According to PBE, the neutral point defect v$_{Ge}$ (site 1 of 2) in hexagonal FeGe (36-atom simulation cell, Ge-rich chemical potentials) has a formation energy E$_f$ of 2.15 eV. According to PBE, Li$_2$Sn$_5$ in P4/mbm, No. 127 (remark: doubtful) has a near-Fermi-level density of states (DOS, window half-width ≈ 0.4 eV) of 0.342 states/eV per atom. According to PBE, Li$_4$Ge$_4$TaNb$_3$O$_{20}$ in Pm, No. 6 has an average distance between Nb and its 5 nearest neighbours of 1.960 angstrom and an average distance between Ta and its 5 nearest neighbours of 1.966 angstrom. According to PBEsol, a (100)-oriented surface of PdNi$_5$ in C2/m, No. 12 (film 7.5 angstroms in thickness) has an average nearest-neighbor distance of 2.390 angstrom, a vertical distance between the film's topmost and bottommost nuclei of 6.034 angstrom and a shortest interatomic contact of 2.338 angstrom. At the PBEsol level, the neutral point defect v$_{Al}$ (site 1 of 4) in Mo$_3$Al$_8$ in C2/m, No. 12 (simulation box of 33 atoms) shows a near-Fermi-level density of states (DOS, window half-width ≈ 0.4 eV) of 0.368 states/eV per atom. According to vdW-DF-cx, LiBiO3 in R-3 has an electron effective mass of 0.32 mₑ. According to PBEsol, a (11$\bar{2}$0)-oriented surface of HgCd$_2$S$_2$Se in P3m1, No. 156 (film 8.4 angstroms in thickness) has a surface energy σ of 0.32 J m-2. According to r2SCAN, CoNiGeSi in Pmm2, No. 25 (remark: doubtful: it includes the strain energy of another functional's geometry) has a formation enthalpy of -0.17 eV/atom. At the PBE level, In$_4$Sn in C2/m, No. 12 shows a near-Fermi-level density of states (DOS, window half-width ≈ 0.2 eV) of 0.454 states/eV per atom. At the PBE level, a (11$\bar{2}$0)-oriented surface of BiPd in P6$_3$/mmc, No. 194 (film 13.0 angstroms in thickness) shows an average nearest-neighbor distance of 2.818 angstrom, a vertical distance between the film's topmost and bottommost nuclei of 10.79 angstrom and a shortest interatomic contact of 2.759 angstrom. According to r2SCAN, ZrTiCoSi$_2$ in I$\bar{4}$m2, No. 119 has a near-Fermi-level density of states (DOS, window half-width ≈ 0.4 eV) of 0.590 states/eV per atom, a spin polarisation of the electronic states near the Fermi level of 36.91 % and a maximum local spin moment of 1.191 μ_B. According to PBE, the neutral point defect v$_{Cs}$ (3-fold site) in anticotunnite Cs$_2$Se (simulation box of 24 atoms) (remark: doubtful: the moment doesn't fit the electron count, so bands are partly filled on this k-mesh) has a net spin magnetization integrated over the cell of 0.600 μ_B and a maximum local spin moment of 0.039 μ_B. According to SevenNet-0 (machine-learned potential), CuAl3 in P-3m1 (remark: doubtful: it relaxed to a cell whose proportions differ from the given one's by over 8%) has a volume per atom of 15.2 Å^3/atom. At the AM05 level, a (001)-oriented surface of TiN (film 8.4 angstroms in thickness) (remark: doubtful: it includes the strain energy of another functional's geometry) shows a surface energy σ of 1.55 J m-2. According to PBE, P substituting for S in a sheet of WS2 (under -2% of biaxial strain in its plane, 1 in 24) has a substitution energy of 1.89 eV. According to r2SCAN, a (010)-oriented surface of SnS in Pnma, No. 62 (film 8.0 angstroms in thickness) (remark: doubtful: it includes the strain energy of another functional's geometry) has a surface energy σ of 0.35 J m-2. According to optB86b-vdW, the neutral point defect F$_{i}$ in Ge$_3$N$_4$ in I$\bar{4}$3d, No. 220 (28-atom simulation cell, N-rich chemical potentials) (remark: doubtful: it includes the strain energy of another functional's geometry) has a formation energy E$_f$ of 0.59 eV. According to r2SCAN, the (11-20) surface of MgCdAsCl in P3m1 (6.6 Å film) has a computed minimum direct energy gap of 1.022 eV. Experiment gives Bi2Te3 (R-3m) an ionisation energy of 5.3 eV (photoemission threshold). At the rev-vdW-DF2 level, a two-dimensional crystal of Bi$_2$Te$_3$ in R$\bar{3}$m, No. 166 (number of layers: 3) shows a valence band maximum below the vacuum level of 5.09 eV. At the PBEsol level, InGaAlN$_3$ in P2$_1$, No. 4 shows a shortest interatomic contact of 1.892 angstrom. According to PBEsol, Pt3PdSi4 in Pm (under +1% of biaxial strain in the (010) plane (on the ordered crystal's own axes)) has a near-Fermi-level density of states (DOS, window half-width ≈ 0.4 eV) of 0.253 states/eV per atom. According to rigid-ion Morse (force field), a (11$\bar{2}$0)-oriented surface of CaZnO$_2$ in R$\bar{3}$m, No. 166 (film 6.4 angstroms in thickness) has a surface energy σ of 1.30 J m-2. At the LDA level, ScNi$_6$C$_2$S$_2$ in Pm, No. 6 shows a formation enthalpy of -0.27 eV/atom. According to r2SCAN, a (11$\bar{2}$0)-oriented surface of SnPbSTe in R3m, No. 160 (film 11.0 angstroms in thickness) has a valence band maximum below the vacuum level of 4.49 eV. At the PBE level, the point defect Sn$_{In}$ (next to 1 As and 3 P) in In$_2$AlPAs$_2$ in P3m1, No. 156 (substitution level 1/8) shows an a of 4.235 angstrom, a lattice constant c of 10.35 angstrom, an average distance from the impurity site to the 4 nearest atoms of 2.635 angstrom and a ΔV/V (per-atom volumes) of 1.425 %. At the LDA level, a (11$\bar{2}$0)-oriented surface of Ge$_2$SiC in P3m1, No. 156 (film 7.1 angstroms in thickness) shows a near-Fermi-level density of states (DOS, window half-width ≈ 0.2 eV) of 0.083 states/eV per atom. At the PET-OMAD-S (machine-learned potential) level, a (11$\bar{2}$0)-oriented surface of Ca$_2$SeTe in R$\bar{3}$m, No. 166 (film 8.7 angstroms in thickness) shows a surface energy σ of 0.69 J m-2. At the PBE level, the point defect N$_{S}$ (site 2 of 4) in SnPtS$_4$ in P3m1, No. 156 (25% N substitution) (remark: doubtful) shows a net spin magnetization integrated over the cell of 0.476 μ_B and a maximum local spin moment of 0.179 μ_B. At the r²SCAN+SOC level, TiW2 in C2/m (remark: doubtful: it includes the strain energy of another functional's geometry) shows a formation enthalpy of -0.04 eV/atom. In experiments on Rb2Sn2O3 (R-3m), the volume is 23.07 Å³/atom (diffraction). According to PBE, Rb$_2$Sn$_2$O$_3$ in R$\bar{3}$m, No. 166 has a volume per atom of 24.6 Å^3/atom. At the PBEsol level, a neutral C vacancy (6-fold site) in rhombohedral Al4C3 in R-3m (under -1.5% of biaxial strain in the (0001) plane, 28-atom cell) shows a mean outward NN displacement Δr around the defect of 0.007 angstrom and a largest host-atom relaxation distance of 0.025 angstrom. At the r²SCAN+SOC level, a (11$\bar{2}$0)-oriented surface of AuPdSn$_2$ in P$\bar{3}$m1, No. 164 (film 4.2 angstroms in thickness) shows a work function Φ of 4.34 eV.